First-principles data

formula; symmetry; system; method; remark; result; measured
D023 HfAl3; #139; -; DFT-r2SCAN; -; average volume per atom 17 Å^3/atom; -
Sb2Te3; -; two-dimensional (2D) nanosheet, isotropic in-plane strain of +3%; DFT-PBE; -; lowest zone-center optical phonon frequency (negative if imaginary) 43.82 cm^-1; -
Mg2H2O3; -; two-dimensional (2D) nanosheet; DFT (LDA); doubtful; lowest zone-center optical phonon frequency (negative if imaginary) 151.4 cm^-1; -
MnCl2; -; two-dimensional (2D) nanosheet, lattice fixed to that of CoCl2; rVV10; -; electron affinity (EA) 4.9 eV; -
Y2BiO2; #139; biaxially strained by -0.75% in the (001) plane; DFT (LDA); -; average volume per atom 19 Å^3/atom; -
Nb3ZrO8; #121; -; DFT-PBE; doubtful; density of states within about 0.4 eV of the Fermi energy 0.746 states/eV per atom; -
Sc2Ag5Al; #166; uniaxial strain ∥ [11-20]: -3%, transverse dimensions constant; MACE-MPA-0 (machine-learned potential); -; "strain energy per atom 7.424 meV/atom; uniaxial stress (tension positive) -4.497 GPa"; -
PtNi3Ge2Si2; #6; pressurized to 3 GPa; DFT-PBE; -; "a-axis length 5.357 Å; unit-cell edge length b 3.476 Å; c 5.814 Å; calculated density 8.781 g cm⁻³; mean NN distance 2.342 Å"; -
CuTlSe2; #122; -; DFT-PBEsol; -; average volume per atom 25 Å^3/atom; volume 24.81 Å³/atom (diffraction)
Cu4CdZnSn2S8; P-42m; +0.5% biaxial strain in the (001) plane; DFT-PBEsol; -; average volume per atom 20 Å^3/atom; -
Ba2ZrTiO6; Pmm2; +3% biaxial strain in the (001) plane; PET-MAD-S 1.6 (machine-learned potential); -; "strain energy per atom 23.57 meV/atom; direction-averaged in-plane stress σ_ip (positive for tension) 8.533 GPa"; -
SiGe; P3m1; -; PET-OMAD-S (machine-learned potential); -; bulk modulus K 76 GPa; -
NiMn; #38; pressurized to 10 GPa; rev-vdW-DF2; -; net magnetization 0.0 μB/atom; -
tetradymite-type Sb2SeTe2; #166; +1.6% biaxial (0001) strain at constant perpendicular cell length; PET-OMat-S+D3(BJ) (machine-learned potential); -; "strain energy per atom 3.750 meV/atom; direction-averaged in-plane stress σ_ip (positive for tension) 1.238 GPa"; -
ordered Ge2.5Si0.5N4; #6; biaxially strained by -2% in the (100) plane; PET-OMAD-S (machine-learned potential); -; "strain energy per atom 10.60 meV/atom; direction-averaged in-plane stress σ_ip (positive for tension) -7.170 GPa"; -
KFeSe2; #15; -; DFT-PBEsol; -; "a-axis length 7.114 Å; unit-cell edge length b 11.52 Å; c 5.422 Å; calculated density 4.097 g cm⁻³; mean NN distance 2.565 Å; ∠(a, c) of the conventional cell 112.7 °"; -
GaAlNP; R3m; -; DFT-PBE; without LO-TO splitting; highest Γ-point phonon frequency 653 cm^-1; -
HfZrSi2O8; #38; -; DFT-PBE; -; hole effective mass (harmonic mean over directions) 1.450 m_0; -
rock-salt InN; #225; -; DFT-PBE; -; bulk modulus K 155 GPa; bulk modulus 163 GPa (rock-salt, high-pressure phase, zero-pressure value, energy-dispersive XRD)
CuAu-ordered Ga0.5Al0.5As; #115; -; GFN1-xTB (tight binding); -; average volume per atom 23 Å^3/atom; -
ZrSeTe; -; two-dimensional (2D) nanosheet, isotropic in-plane strain of +1%; DFT-PBE; doubtful; density of states within about 0.2 eV of the Fermi energy 0.173 states/eV per atom; -
BaSrHf2O6; #123; -; RPBE; -; average volume per atom 15 Å^3/atom; -
Al4Sb3As; Amm2; -; DFT-PBE; without LO-TO splitting; highest Γ-point phonon frequency 340 cm^-1; -
MoCo2Ge; Fm-3m; -; vdW-DF-cx; doubtful: it includes the strain energy of another functional's geometry; formation energy per atom 0.1 eV atom⁻¹; -
FeCoPtNi; #47; biaxially strained by +1% in the (001) plane; DFT-PBE; -; "density of states within about 0.2 eV of the Fermi energy 0.722 states/eV per atom; near-E_F spin polarization -52.86 %; largest on-site spin moment 2.917 μ_B; strain energy per atom 2.440 meV/atom; direction-averaged in-plane stress σ_ip (positive for tension) 3.053 GPa"; -
NbW3S5Se3; Pm; +0.75% biaxial strain in the (001) plane; PBE+D3(BJ); -; "a-axis length 5.642 Å; unit-cell edge length b 3.258 Å; c 12.27 Å; calculated density 7.672 g cm⁻³; mean NN distance 2.452 Å; shortest Nb–neighbor distance in the first coordination shell 2.444 Å"; -
CsCl-type AuZn; -; +3% [001]/[110] shear strain; MACE-MPA-0 (machine-learned potential); -; "strain energy per atom 1.876 meV/atom; tangential stress 1.244 GPa"; -
hexagonal ReB2; -; -; PET-OMAD-S (machine-learned potential); -; formation energy per atom -0.5 eV atom⁻¹; -
TiCrAlC; #164; biaxially strained by +1% in the (0001) plane; DFT-PBE; -; (0001) out-of-plane strain -0.573 %; -
ZrSnH4; #166; -; DFT-PBE; -; average volume per atom 10 Å^3/atom; -
ordered Mg0.5Zn0.5O; #166; biaxially strained by +1% in the (0001) plane; PET-OMat-S (machine-learned potential); -; "strain energy per atom 2.014 meV/atom; direction-averaged in-plane stress σ_ip (positive for tension) 3.209 GPa"; -
Cu2GaScO4; #164; -; MACE-MPA-0 (machine-learned potential); without LO-TO splitting; highest Γ-point phonon frequency 680 cm^-1; -